When HfH2S2 in C2/m, #12 is calculated with r²SCAN+D3(BJ), the cell volume per atom is 18.9 A^3/atom. We ran r²SCAN+rVV10 on Cs2LiMnH6 in P-3m1 and found that its cell volume per atom is 15.8 A^3/atom. We ran r²SCAN+rVV10+SOC on C2H4O2SSe in Pc, #7 (under an applied pressure of 6 GPa) and found that its cell volume per atom is 9.4 A^3/atom. In experiments on C2H4O2SSe (Pc) at ambient pressure, the volume is 11.87 Å³/atom (173 K, diffraction). When Hf3S5Se in R3, #146 is calculated with rev-vdW-DF2, the cell volume per atom is 22.5 A^3/atom.